Computed values

HSE06@PBE run on GaS, sheet finished: electron affinity χ = 3.5 eV
PBE+D3(BJ) run on palladium thiophosphate (Pd3P2S8) in P-3m1 finished: lowest zone-center optical phonon frequency (negative if imaginary) = 79.17 1/cm, ε_∞ (isotropic average) = 7.240, polarization-averaged long-wavelength refractive index = 2.691
GFN1-xTB (tight binding) run on VMo3S8 in Pmm2, +0.5% equibiaxial strain in (010) (remark: doubtful: it relaxed to a cell whose proportions differ from the given one's by over 8%) finished: volume per atom = 17 Å³/atom
r²SCAN run on ZnAg2Li4Ge in R3m, +1.5% uniaxial deformation along [0001] finished: density of states within about 0.2 eV of the Fermi energy = 0.249 states/eV per atom
GGA-PBE run on rock-salt zirconium nitride in Fm-3m finished: volume per atom = 12 Å³/atom [experiment: volume 11.99 Å³/atom (diffraction)]
GLLB-SC run on GeMoN2F4 in Amm2 (remark: doubtful) finished: CBM effective mass = 4.18 m₀
DFT-LDA run on molybdenum monocarbide (MoC) in P3m1, +3% equibiaxial strain in (0001) finished: ⟨σ_∥⟩ (tension positive) = 16.06 GPa
GGA-PBEsol run on NiCoHfSi2 in I-4m2, +0.5% uniaxial deformation along [110] finished: mean ε_trans = -0.128 %
GFN1-xTB (tight binding) run on zinc-blende SiGe in F-43m finished: theoretical band-gap energy = 0.3 eV [experiment: Si0.5Ge0.5 (alloy, amorphous): optical gap 1.45 eV (film, hydrogenated a-Si,Ge:H, about 50 at.% Ge, glow discharge, Tauc plot)]
SevenNet-0 (machine-learned potential) run on Mn4ScEuP4 in P2/m finished: E_form = -0.8 eV atom⁻¹
GGA-PBEsol run on MoTaC2 in P4/mmm (remark: without LO-TO splitting) finished: top zone-centre optical mode = 613 1/cm
LAK run on Si3C2Ge in Imm2 finished: density of states within about 0.2 eV of the Fermi energy = 0.118 states/eV per atom
GGA-PBE run on lanthanum scandate (LaScO3) in R-3c, constrained to the LaLuO3 lattice finished: theoretical band-gap energy = 3.8 eV [experiment: unstrained LaScO3 (Pnma): band gap 6.0 eV (onset of optical conductivity)]
SevenNet-l3i5 (machine-learned potential) run on Ta2CrC3 in C2/m finished: E_form = -0.3 eV atom⁻¹
GGA-PBEsol run on Ni in I4/mmm finished: volume per atom = 10 Å³/atom [experiment: Ni (Fm-3m): volume 10.94 Å³/atom (diffraction)]
PW91 run on Cd2LiRbCl6 in P4/mmm, at 3 gigapascals (remark: doubtful) finished: m_h* (harmonic average over directions) = 0.703 m₀
DFT-LDA run on MoNb in Cmmm, -1.5% equibiaxial strain in (100) finished: density of states within about 0.2 eV of the Fermi energy = 0.577 states/eV per atom, average Fermi velocity = 8.319 10⁵ m/s, strain energy E_s = 10.67 meV/atom, ⟨σ_∥⟩ (tension positive) = -7.214 GPa
HSE run on FeRbTe2 in C2/c, +1.5% equibiaxial strain in (100) finished: total magnetic moment per atom = 0.0 Bohr magnetons per atom
MACE-MPA-0 (machine-learned potential) run on FeCoO2 in P3m1, -1.5% uniaxial strain along [0001] finished: volume per atom = 11 Å³/atom
GGA-PBE run on Si2CGe in P-4m2, +2% strain along [110], no Poisson relaxation finished: theoretical band-gap energy = 0.0 eV
r²SCAN run on AlB2-type erbium disilicide, -1% equibiaxial strain in (0001) (remark: doubtful) finished: density of states within about 0.2 eV of the Fermi energy = 1.252 states/eV per atom, average Fermi velocity = 3.119 10⁵ m/s, spin polarisation near the Fermi level = -56.84 %
PET-OMat-S (machine-learned potential) run on SnS2 in Fd-3m finished: E_form = -0.4 eV atom⁻¹ [experiment: SnS2 (P-3m1): formation enthalpy -153.6 kJ/mol, or -0.5307 eV/atom (298 K)]
r²SCAN run on Zn3Mg4O7 in R-3m, +3% uniaxial deformation along [1-100] finished: m_h* (harmonic average over directions) = 1.252 m₀, strain energy E_s = 6.748 meV/atom, axial stress under uniaxial loading (tensile positive) = 7.565 GPa
PBE+U run on Gd2Ag2Pb in P4/mbm finished: E_form = -0.3 eV atom⁻¹
GGA-PBEsol run on vacancy-ordered double perovskite cesium tin(IV) chloride in Fm-3m, at 1 gigapascals finished: theoretical band-gap energy = 2.5 eV [experiment: Cs2SnCl6 (Fm-3m) at ambient pressure: optical gap 4.66 eV (diffuse reflectance)]
GW (G0W0 from PBE) run on cubic diamond (carbon), +2% equibiaxial strain in (110) finished: theoretical band-gap energy = 5.3 eV [experiment: unstrained C (diamond, Fd-3m): band gap 5.5 eV]
DFT-LDA run on lead metasilicate (PbSiO3) in Pm-3m, constrained to the PbGeO3 lattice finished: Voigt-Reuss-Hill Poisson ratio ν_VRH = 0.235
GGA-PBE run on TaZrHfN3 in P3m1 (remark: doubtful: it includes the strain energy of another functional's geometry) finished: E_form = -1.4 eV atom⁻¹
MACE-MPA-0 (machine-learned potential) run on cubic STO in Pm-3m (remark: without LO-TO splitting) finished: top zone-centre optical mode = 501 1/cm [experiment: highest zone-centre phonon 546.1 cm⁻¹ (cubic perovskite, single crystal, 300 K, FTIR reflectivity)]
SevenNet-0 (machine-learned potential) run on MoTi3Si8 in Amm2 finished: volume per atom = 14 Å³/atom
GGA-PBEsol run on NiCo3Si8 in C2/m finished: volume per atom = 13 Å³/atom
GGA-PBE run on Cd2STe in Cm finished: m_h* (harmonic average over directions) = 0.179 m₀